Calculated properties

## MgZnSnGeO₆ [R3], cadmium incorporated on the zinc sublattice, 1 in 4
AM05 results
remark: doubtful: it includes the strain energy of another functional's geometry
substitution energy: 0.9 eV

## Ga2Se3 [P6122], (0001) surface, 9.6 Å film
HSE06@PBE results
theoretical E_g^dir: 2.098 eV
experimental value: bulk Ga2Se3 (α, sphalerite, F-43m): smallest direct gap = 2.1 eV

## beta-GaS [P63/mmc], sheet, 1 layer
PBE+D3 results
ionization energy: 6.3 eV
experimental value: GaS (P63/mmc): ionisation energy = 6.5 eV (ultraviolet photoemission in ultrahigh vacuum)

## HfTiSe4 [P21/m], (010) surface, 7.7 Å film
DFT-HSE06 results
ionization energy: 6.5 eV

## chromium monoboride(001) slab [Cmcm], 5.8 Å film
DFT-PBEsol results
magnetic moment per atom: 0.3 μ_B/atom

## PbCdSnTeSe2 [Cm]
DFT-PBEsol results
crystal density: 7.340 g cm⁻³
average nearest-neighbor distance: 2.908 angstrom
lattice parameter a: 18.48 angstrom
length of lattice vector b: 4.286 angstrom
lattice constant c: 8.513 angstrom
angle β between the conventional lattice vectors a and c: 103.7 degrees

## B19 MoIr [Pmma], (001) surface, 19.2 Å film
DFT-r2SCAN results
electronic density of states near the Fermi level (within about 0.2 eV): 0.770 states/eV per atom

## NbMoS₂Se₂ [P6̄m2], arsenic incorporated on the selenium sublattice, 1 in 8
PBE+D3(BJ) results
lattice parameter a: 3.252 angstrom
lattice constant c: 12.45 angstrom
average bond length at the dopant site (3 nearest neighbors): 2.651 angstrom
volume change per atom: -0.833 %

## Ga₂CS [R3m]
PBE+D3(BJ) results
theoretical width of the largest electronic gap close to E_F: 0.905 eV
theoretical energy separation between the highest filled and lowest empty states: 0.905 eV

## gallium aluminum oxide GaAlO₃, slab model of the (0001) surface, about 9 Å thick
DFT-PBE results
lattice parameter a: 4.932 angstrom
average nearest-neighbor distance: 1.873 angstrom
separation of the outermost nuclei along the surface normal: 6.969 angstrom

## indium gallium aluminum telluride InGa₂Al₃Te₆, neutral tellurium vacancy defect (next to 3 Al) in a sheet, 36-atom cell
DFT-r2SCAN results
remark: doubtful
electron affinity: 4.3 eV

## lead titanium tin oxide Pb₂TiSnO₆ [Fm3̄m]
PBE+U results
elastic stiffness coefficient c11: 266.1 GPa
elastic stiffness coefficient c12: 104.2 GPa
elastic stiffness coefficient c44: -8.41 GPa
highest Gamma-point phonon wavenumber of the calculated cell: 767.2 cm^-1

## SnPS₃ [R3̄], two-dimensional crystal, 1 layer
DFT-PBEsol results
electron affinity: 4.2 eV

## wurtzite CdTe [P63mc], (10-10) surface, 8.1 Å film
PW91 results
electron affinity: 3.8 eV
experimental value: CdTe (cubic, F-43m): electron affinity = 4.28 eV

## AlB2-type TiB2 [P6/mmm]
DFT-PBE results
ρ_0 × λ (∥ c): 26.79 10⁻¹⁶ Ω m²

## Sn₈Ge₄Pb₃Si [P3m1]
DFT (LDA) results
remark: doubtful: it includes the strain energy of another functional's geometry
mixing energy relative to Sn₂GeSi and Sn₂GePb in the P3m1 structure: -4.216 meV per atom

## KBi₂ intermetallic [Fd3̄m], antimony incorporated on the bismuth sublattice, 1 in 16
PET-OMAD-S (machine-learned potential) results
substitution energy: 0.1 eV

## ordered KBr₀.₂₅Cl₀.₇₅ [Im3̄m]
DFT-PBEsol results
ΔH_f: -1.9 eV per atom

## MgCuAs [P4/nmm], (001) surface, 12.5 Å film
DFT-PBEsol results
electron work function: 3.3 eV

## RbAu₄In₂ intermetallic [I4/mcm], neutral indium vacancy defect, 28-atom cell, from the pure elements
PBE+D4 results
remark: doubtful: it includes the strain energy of another functional's geometry
defect formation energy: 1.7 eV

## ordered Ta₀.₅Nb₀.₅P(010) slab [Pc], 9.4 Å film
DFT-PBEsol results
electron work function: 4.0 eV

## palladium silicide [P6̄2m]
DFT-r2SCAN results
lattice parameter a: 6.474 angstrom
lattice constant c: 3.510 angstrom
experimental value: a = 6.48, c = 3.42 Å (C22)

## titanium platinum nickel silicide Ti₂PtNiSi₂ [Pmn2₁], (100) surface, 3.7 Å film
DFT-r2SCAN results
electronic density of states near the Fermi level (within about 0.2 eV): 0.714 states/eV per atom

## ordered Ga₀.₅Al₁.₅O₃ [R3], germanium incorporated on the gallium sublattice, 1 in 4
DFT-PBE results
theoretical width of the largest electronic gap close to E_F: 2.987 eV
theoretical energy separation between the highest filled and lowest empty states: 0.068 eV
experimental value: Ga0.5Al1.5O3 (alloy, R-3c): band gap = 7.88 eV (film, XPS energy-loss onset)

## yttrium carbide YC₆ [P6₃/mmc], neutral interstitial carbon, 42-atom cell, C-rich
DFT-PBE results
remark: doubtful: it includes the strain energy of another functional's geometry
defect formation energy: 2.6 eV

## ordered AlP₀.₂As₀.₈(112̄0) slab [R3m], 4.0 Å film
DFT-PBE results
ionization energy: 5.7 eV

## Al₂AsPO₈ [I4̄]
MACE-MPA-0 (machine-learned potential) results
elastic stiffness coefficient c44: 17.90 GPa
highest Gamma-point phonon wavenumber of the calculated cell: 1133 cm^-1
mixing energy relative to AlAsO₄ and AlPO₄ in the I4̄ structure: 0.245 meV per atom
ν_VRH: 0.148
longitudinal acoustic velocity (polycrystalline average): 4.687 km/s
speed of sound (shear waves, polycrystal): 3.013 km/s

## sodium zirconium fluoride Na₃ZrF₈ [Cmcm], neutral sodium vacancy defect (site 2 of 2), 24-atom cell, from the pure elements
DFT-PBE results
defect formation energy: 5.7 eV

## magnesium gallium aluminum oxide Mg₂GaAl₃O₈ [P1], germanium incorporated on the aluminum sublattice (site 3 of 3), 1 in 6
DFT-PBEsol results
remark: doubtful: it relaxed to a cell whose proportions differ from the given one's by over 8%
total magnetization of the cell: 0.124 μ_B
largest local magnetic moment (spin contribution): 0.040 μ_B

## WMo₃SeS₅Te₂ [Pm]
optB88-vdW results
remark: doubtful: the gap is so narrow that the bands may be inverted
conduction-band effective mass: 0.69 m₀

## MoFePt2Sn2 [R3m], Au substituting for Pt (next to 3 Fe, 1 Mo and 4 Sn), 1 in 8
DFT-PBE results
total magnetization of the cell: 18.37 μ_B
largest local magnetic moment (spin contribution): 3.216 μ_B

## CaH₂O₂, neutral calcium vacancy defect in a sheet, 35-atom cell
DFT-r2SCAN results
electron work function: 5.7 eV